Simulation summary

[HSE06@PBE] ordered Sn0.25Si0.25Ge0.5 [I-42d, No. 122], (110) face, 8.2 Å film, hydrogen-capped: ionization potential (IP) = 4.9 eV
[PBEsol] S10Sn4Ti, ultrathin sheet: ionization potential (IP) = 6.4 eV
[PBEsol] PtS4Se4Sn2Zr, neutral Sn_Se defect (next to 1 Pt and 2 Sn) in a sheet, 36-atom cell (remark: doubtful): ionization potential (IP) = 5.7 eV
[HSE06@PBE] MgCdICl3, sheet: ionization potential (IP) = 7.5 eV
[PBE] AlAs, (110)-oriented slab, about 10 Å thick, with P for the outermost As: ionization potential (IP) = 5.4 eV
[AM05] Sb2SrZn2 [P-3m1, No. 164], (11-20) face, 6.7 Å film: ionization potential (IP) = 3.5 eV
[PBE] CuPt-type In0.5Ga0.5P, (11-20) face, 8.1 Å film: ionization potential (IP) = 5.3 eV
[PBEsol] 1T-SSeSn, ultrathin sheet, 1 layer (remark: doubtful): ionization potential (IP) = 6.3 eV
[WC] AsBBiIn [R3m, No. 160], (11-20) face, 8.3 Å film: ionization potential (IP) = 4.4 eV
[HSE06@PBE] Li3PS2Se2 [Fmm2, No. 42], (110) face, 8.7 Å film (remark: doubtful: the step to a band edge, which was taken from another method's bands, may not hold here): ionization potential (IP) = 6.6 eV
[PBEsol] CuTaS3 [Pnma], (001) surface, 5.8 Å film: ionization potential (IP) = 5.4 eV
[r2SCAN+rVV10] Janus PtSSe [P3m1, No. 156], ultrathin sheet, 1 layer (remark: doubtful): ionization potential (IP) = 5.9 eV
[r2SCAN] AlSe [C2/m, No. 12], ultrathin sheet, 1 layer: ionization potential (IP) = 5.3 eV
[vdW-DF] thortveitite-type Cd2O7V2, (110) face, 16.6 Å film: ionization potential (IP) = 7.2 eV
[PBE+D3(BJ)] CaMg2Sb2 [P-3m1], (0001) surface, 7.5 Å film: ionization potential (IP) = 4.0 eV
[LDA] S2W [P6_3/mmc, No. 194], ultrathin sheet, 4 layers: ionization potential (IP) = 5.4 eV; vs expt.: S2W (R3m): ionisation energy = 5.74 eV (film, 1 layer)
[PBE] ordered Mg0.5Cd0.25Hg0.25Te [Cm, No. 8], (010) face, 11.7 Å film: ionization potential (IP) = 5.4 eV
[LDA] ordered Mg0.5Zn0.5O [P3m1, No. 156], (11-20) face, 9.8 Å film: ionization potential (IP) = 6.1 eV
[HSE06] PbSe2Sn [R-3m, No. 166], (11-20) face, 4.3 Å film: ionization potential (IP) = 5.0 eV
[LDA] ordered MoSe1.25S0.25Te0.5, ultrathin sheet (remark: doubtful): ionization potential (IP) = 5.4 eV
[PBE+D3(BJ)] BiSbSe3 [R3m, No. 160], ultrathin sheet, 1 layer (remark: doubtful): ionization potential (IP) = 5.6 eV
[PBEsol+SOC] HfO3Sn, ultrathin sheet: ionization potential (IP) = 5.5 eV
[LDA] ordered AlTe0.5Se0.5, S_Se defect in a sheet, 1 in 12 (remark: doubtful): ionization potential (IP) = 5.5 eV
[PBE+D3(BJ)] skippenite (Bi2Se2Te) [R-3m, No. 166], ultrathin sheet, 3 layers: ionization potential (IP) = 5.5 eV
[rev-vdW-DF2] W2MoS5Se [Cm], sheet, 1 layer (remark: doubtful): ionization potential (IP) = 5.9 eV
[PBE] orthorhombic Ag2O4S, (001) face, 9.2 Å film: ionization potential (IP) = 6.4 eV
[rev-vdW-DF2] α-GeS, ultrathin sheet, 1 layer: ionization potential (IP) = 5.1 eV; vs expt.: GeS (orthorhombic (GeS-type, Pnma)): ionisation energy = 5.7 eV (photoemission)
[vdW-DF-cx] AlBNSb [P3m1, No. 156], (11-20) face, 6.8 Å film: ionization potential (IP) = 4.5 eV
[PBEsol] ordered Cd0.5Hg0.5BeS2 [P3m1, No. 156], (11-20) face, 5.6 Å film: ionization potential (IP) = 6.0 eV
[rSCAN] Al3AsPSb [P3m1, No. 156], (11-20) face, 8.2 Å film: ionization potential (IP) = 5.4 eV
[PBE] AsGe5P5Si, ultrathin sheet (remark: doubtful): ionization potential (IP) = 5.7 eV
[PBE] I3Sb, ultrathin sheet: ionization potential (IP) = 6.4 eV